Simulation summary

Within PBEsol, ThRu2 (Fd-3m) (+2% biaxial strain in the (001) plane, other dimensions held) is found to have a calculated band-gap energy of 0.00 eV. In the lab, unstrained ThRu2 (Fd-3m) shows a band gap of 0 eV (a metal, no gap).
CdPbS2 (#166) (using the PbCdSe2 cell parameters) was studied in HSE06, where its calculated band-gap energy equals 1.63 eV.
In2Ba3O6 (#139) was studied in PBEsol0, where its calculated band-gap energy equals 2.95 eV. When In2Ba3O6 (I4/mmm) is measured, the band gap is 2.8 eV (tetragonal, powder).
Zr3Si5C8 (#81) was studied in LDA, where its calculated band-gap energy equals 0.28 eV.